Experiment gives In2O3 (Ia-3) an ionisation energy of 8.15 eV.
Q: What does PBE0@PBE give for corundum-type indium oxide(0001) surface (4.9 Å thick)?
A: The VBM depth below vacuum is 7.20 eV.

Task: estimate the PET-OMAD-S (machine-learned potential) result for MgHg₄S₅(112̄0) surface (space group R3m) (6.3 Å thick).
Answer: surface energy σ 0.33 J/m^2

Q: What does PBE give for the (11-20) surface of w-BN (space group P63mc) (8.9 Å film)?
A: The VBM depth below vacuum is 6.64 eV.

When TaSi2 (P6222) is measured, the work function is 4.71 eV (298 K).
Q: What does PBEsol give for C40 tantalum disilicide(0001) surface (space group P6₂22) (6.6 Å thick)?
A: The work function φ is 4.53 eV.

Q: What does PBE give for SiGe (space group Amm2)?
A: The lattice parameter a is 3.963 Å, the unit-cell edge length b is 7.924 Å, the cell parameter along the c axis is 11.20 Å, the mass density is 3.806 g cm⁻³, the mean distance to the closest neighbouring atom is 2.413 Å and the closest contact distance among atoms other than hydrogen is 2.396 Å.

Q: What does PBEsol give for the (10-10) surface of Cr2C (space group P-3m1) (9.7 Å film) (remark: doubtful)?
A: The surface energy σ is 3.38 J/m^2.

Q: What does LDA give for the (11-20) surface of SnSi3 (space group P3m1) (4.1 Å film, hydrogen-capped)?
A: The electron affinity (EA) is 3.01 eV.

Task: estimate the WC result for a neutral Cl vacancy in a sheet of CdCl2 (36-atom cell) (remark: doubtful: a missing or small moment may come from starting with too little spin, or none).
Answer: work function φ 5.29 eV

Q: What does r2SCAN give for the (110) surface of Sn2GeSi (space group C2/m) (18.3 Å film, hydrogen-capped)?
A: The VBM depth below vacuum is 4.67 eV.

Q: What does r2SCAN give for the (100) surface of Co2NiSi6 (space group I4/mmm) (3.8 Å film)?
A: The work function φ is 4.82 eV.

Task: estimate the r2SCAN result for Ga replacing Ge (Ga_Ge) (site 1 of 5) in Ge₅SiN₈ (space group Pm) (1 out of 10).
Answer: theoretical largest energy gap near the Fermi level 2.732 eV and theoretical electronic gap between occupied and empty levels 0.000 eV

Q: What does PBE+D3(BJ) give for As replacing Se (As_Se) (next to 1 Mg and 3 Zn) in MgZnSe₂ (space group P3m1) (1 out of 18) (remark: doubtful: the moment doesn't fit the electron count, so bands are partly filled on this k-mesh)?
A: The total spin moment ms of the cell is 0.510 μB and the largest atomic spin magnetic moment is 0.240 μB.

Q: What does PET-OMat-S (machine-learned potential) give for TiMoSi₂(010) surface (space group P6̄m2) (4.4 Å thick)?
A: The surface energy σ is 1.91 J/m^2.

Q: What does PBEsol give for CSi₃(112̄0) surface (space group P3m1) (11.8 Å thick)?
A: The work function φ is 4.61 eV.

Q: What does PBEsol give for Au replacing Be (Au_Be) in beryllium fluoride (space group P6₂22) (1 out of 9)?
A: The average nearest-neighbor distance at the 4-coordinate dopant site is 2.102 Å and the relative change in volume per atom is 0.665 %.

Task: estimate the optB88-vdW result for Al6As5P (space group Cm).
Answer: theoretical band gap Eg 1.58 eV

Q: What does SCAN give for HfTi₃Si₄ (space group Pm)?
A: The near-Fermi-level density of states (DOS, window half-width ≈ 0.4 eV) is 0.352 states/eV per atom.

Task: estimate the MACE-MPA-0 (machine-learned potential) result for a neutral Fe vacancy in KFeSe2 (space group C2/c) (32-atom cell, from the pure elements) (remark: doubtful: it relaxed to a cell whose proportions differ from the given one's by over 8%).
Answer: formation energy E_f 1.29 eV

Q: What does PBE give for PtCu₄(001) surface (space group Immm) (19.7 Å thick)?
A: The surface energy σ is 1.63 J/m^2.

Measurements on SiO2 (amorphous) find a mean surface energy of 0.26 J/m² (siloxane (Si-O-Si) surface).
Task: estimate the RPBE result for the (100) surface of stishovite (SiO2) (space group P42/mnm) (6.4 Å film) (remark: doubtful: it includes the strain energy of another functional's geometry).
Answer: surface energy σ 0.70 J/m^2

Q: What does SevenNet-l3i5 (machine-learned potential) give for RuCo2 (space group P-3m1)?
A: The V/N is 12.1 A^3/atom.

Task: estimate the PBE result for B replacing Si (B_Si) (site 1 of 2) in magnesium metasilicate (space group Imm2) (1 out of 6).
Answer: substitution energy 5.00 eV

Q: What does PBEsol give for the (100) surface of NiCu2 (space group Immm) (6.2 Å film)?
A: The work function φ is 4.64 eV.

Q: What does rev-vdW-DF2 give for a two-dimensional crystal of indium(I) bromide (space group Cmcm) (3 layers thick)?
A: The energy of cleavage is 0.33 J/m^2.

Q: What does r2SCAN give for S replacing P (S_P) (4-fold site) in InBP₂ (space group R3m) (1 out of 14)?
A: The near-Fermi-level density of states (DOS, window half-width ≈ 0.4 eV) is 0.186 states/eV per atom.

Task: estimate the PBE result for WNbO₄(010) surface (space group Cmmm) (10.6 Å thick).
Answer: near-Fermi-level density of states (DOS, window half-width ≈ 0.2 eV) 0.452 states/eV per atom

Experimentally, bulk LiNbO3 (R3c) has an optical gap of 3.8 eV (single crystal, onset of fundamental absorption, approximate).
Task: estimate the HSE06@PBE result for the (11-20) surface of ferroelectric LiNbO3 (space group R3c) (10.4 Å film).
Answer: theoretical band gap Eg 5.04 eV

Q: What does r2SCAN give for VCoSi (space group Pnma)?
A: The near-Fermi-level density of states (DOS, window half-width ≈ 0.4 eV) is 0.619 states/eV per atom.

In experiments on bulk GaSb (zinc blende, F-43m), the band gap is 0.81 eV (0 K, temperature-dependent photoluminescence).
Q: What does r2SCAN give for gallium antimonide(100) surface (space group I4̄m2) (10.9 Å thick)?
A: The theoretical band gap Eg is 0.00 eV.

Q: What does mBJ give for Na₂Sr₆BiSbO₁₂ (space group R3̄)?
A: The theoretical band gap Eg is 3.36 eV.

Q: What does LDA give for Ag₂TlInI₄ (space group I422) (remark: doubtful: it includes the strain energy of another functional's geometry)?
A: The excess enthalpy over a mechanical mixture of I4/mcm AgTlI₂ and I4/mcm AgInI₂ is 0.221 meV/atom.

Task: estimate the PBE result for lithium thiogallate(112̄0) surface (space group R3m) (3.6 Å thick).
Answer: VBM depth below vacuum 6.57 eV